Ge (space group Ia-3, cubic), biaxially strained by -3% in the (111) plane, cell otherwise fixed by Tersoff (force field) → energy relative to the unstrained structure 21.37 meV per atom, half-trace of the in-plane stress tensor (compression negative) -5.785 GPa
CoNiC2O6 (space group R-3), +1.6% biaxial strain in the (10-10) plane by DFT-PBE → net spin moment 0.10 μB/atom
Ge8SSe7 (space group Pm), +2.4% uniaxial strain along [010] by HSE06@PBE → calculated E<sub>gap</sub> 1.22 eV
La1 O6 Sc2 Y1 (space group P3m1, trigonal) by DFT-HSE06 → calculated minimum direct energy gap 5.117 eV
Ag2 K1 S4 Ta1 (space group I-42m, tetragonal) by DFT-PBE (remark: without LO-TO splitting) → ω<sub>max</sub>(Γ) 419 cm-1
Al2 Cu1 Rh1 (space group P4mm, tetragonal), +1% equibiaxial strain in (001) by DFT-PBE → lattice parameter along the a axis 3.292 Å, lattice parameter c 5.237 Å, theoretical density 6.448 g cm⁻³, mean nearest-neighbour (NN) spacing 2.550 Å, shortest Cu–neighbor distance in the first coordination shell 2.551 Å, longest Cu–neighbour distance in the first coordination sphere 2.802 Å
Pt1 Sn1 Te4, two-dimensional structure by WC → work function 4.75 eV
high quartz (SiO<sub>2</sub>), ε_[1-100] = -0.75%, uniaxial by DFT-PBEsol → energy relative to the unstrained structure 0.339 meV per atom, σ (uniaxial, tension positive) -0.914 GPa
Se8 Sn3 Zr1 (space group R-3m, rhombohedral) by DFT-PBEsol → single-crystal elastic constant C44 15.14 GPa
Se4 Sn1 Zr1 (space group C2/m, monoclinic), ε_[001] = +1%, uniaxial by PBE+D3(BJ) → energy relative to the unstrained structure 0.588 meV per atom, σ (uniaxial, tension positive) 0.732 GPa
clinoenstatite (MgSiO<sub>3</sub>) (space group P2<sub>1</sub>/c, monoclinic), ε_[100] = +2.4%, uniaxial by PET-OMat-S (machine-learned potential) → volume per atom 10.9 A^3/atom; vs expt.: unstrained MgSiO3 (P21/c): volume = 10.41 Å³/atom (diffraction)
Co3 O4 Tl1 (space group I4/m, tetragonal) by DFT-r2SCAN → net spin moment 0.00 μB/atom